{"formula": "LiScCoSb", "sg": "F-43m", "xc": "r²SCAN", "modulus of rigidity [GPa]": 74, "tensile modulus [GPa]": 182}
{"formula": "Mg2MnVO4", "sg": "P2/m", "xc": "r²SCAN+U", "density ρ [g/cm^3]": 4.59, "signed distance to the hull of all other phases (positive above) [meV per atom]": 40}
{"formula": "YCoTiI7", "sg": "P-1", "xc": "r²SCAN+U+rVV10", "cell volume per atom [Å^3/atom]": 37.6}
{"formula": "YMn3O5", "sg": "R-3m", "xc": "r²SCAN", "density ρ [g/cm^3]": 4.81, "signed distance to the hull of all other phases (positive above) [meV per atom]": 27, "cohesive energy (E_coh) [eV atom⁻¹]": 5.62}
{"formula": "Ba4Mn2TaSbO11F", "sg": "Cmc21", "xc": "r²SCAN", "calculated energy band gap [eV]": 0.58}
{"formula": "V6RuTl", "sg": "Pm-3", "case": "(111) facet", "xc": "r²SCAN", "surface energy per unit area [J m⁻²]": 2.39}
{"formula": "KNa2BiO4", "sg": "P2/c", "xc": "HSE06", "calculated minimum direct band gap [eV]": 2.62, "calculated E_g^SOC [eV]": 2.58}
{"formula": "Rh2O3(II)-type Fe2O3", "sg": "Pbcn", "measured": "Fe2O3 (R-3c): volume 10.06 Å³/atom (diffraction)", "xc": "r²SCAN+U+rVV10", "cell volume per atom [Å^3/atom]": 9.8}
{"formula": "La2TiO5", "sg": "Cmc21", "xc": "r²SCAN", "heat of formation [eV atom⁻¹]": -3.59}
{"formula": "Mg2CoRh5B2", "sg": "P4/mbm", "xc": "r²SCAN", "modulus of rigidity [GPa]": 92, "tensile modulus [GPa]": 240}
{"formula": "Sr4BiO7", "sg": "P21", "xc": "r²SCAN", "cell volume per atom [Å^3/atom]": 16.2}
{"formula": "LiFeAlH6", "sg": "R3", "xc": "r²SCAN", "heat of formation [eV atom⁻¹]": -0.24}
{"formula": "Zr2Cr3Si5", "sg": "P4/mnc", "xc": "r²SCAN", "heat of formation [eV atom⁻¹]": -0.44}
{"formula": "cubic Hf3N4", "sg": "I-43d", "case": "(100) surface", "xc": "r²SCAN", "remark": "may be polar", "surface energy per unit area [J m⁻²]": 2.14}
{"formula": "Re3OsN", "sg": "Pmm2", "xc": "r²SCAN", "modulus of rigidity [GPa]": 233, "tensile modulus [GPa]": 589}
{"formula": "Nb3MnC", "sg": "P4/nmm", "xc": "r²SCAN", "heat of formation [eV atom⁻¹]": -0.20}